{"compound": "SiF4", "space_group": "I-43m", "method": "r²SCAN+rVV10", "volume per atom [A^3/atom]": 14.4, "lab value": "volume 15.83 Å³/atom (diffraction)"}
{"compound": "2H-ZnSe", "method": "r²SCAN", "volume per atom [A^3/atom]": 22.8, "lab value": "volume 22.39 Å³/atom (diffraction)"}